Calculated properties

| compound | space group | theory | result | observed |
|---|---|---|---|---|
| zirconium dodecaboride | Fm-3m, no. 225 | RPBE | polycrystalline shear modulus G 200 GPa; aggregate Young's modulus 464 GPa; Poisson's ratio (polycrystalline average) 0.157; elastic constant C11 421 GPa; elastic constant C12 128 GPa; elastic constant C13 128 GPa | C11 443 GPa (low-temperature measurement), C12 129 GPa (low-temperature measurement) |
| delafossite CuFeO2 | R-3m | RPBE | cell volume per atom 12.0 Å³/atom | volume 11.41 Å³/atom (diffraction) |
| CeCu2Si2 | I4/mmm | revTPSS | enthalpy of formation -0.62 eV atom⁻¹ | - |
| Ag2RbS4Sb | P3221, no. 154 | DFT (PBEsol) | cell parameter a 6.595 Å; c-axis length 16.548 Å | a = 6.63, c = 16.7 Å (diffraction) |